Calculated properties

Q: What does r2SCAN0 give for sodalite-type Ca4Al6WO16 in I-43m?
A: The bulk modulus is 93 GPa.
Experiment gives Ca4Al6WO16 (sodalite type) a bulk modulus of 59 GPa.

Q: What does vdW-DF3-opt2 give for body-centered cubic sodium?
A: The bulk modulus is 8 GPa.
As measured, it has a bulk modulus of 7 GPa.

Task: estimate the r2SCAN+D3 result for PdCrO2 in R-3m.
Answer: bulk modulus 195 GPa

Q: What does BLYP, Reuss's bound, as under hydrostatic pressure give for dwornikite (NiSO4·H2O)?
A: The bulk modulus is 52 GPa.
Measurements on NiSO4·H2O (C2/c) find a bulk modulus of 60 GPa (monoclinic kieserite type (alpha), high-pressure crystallography).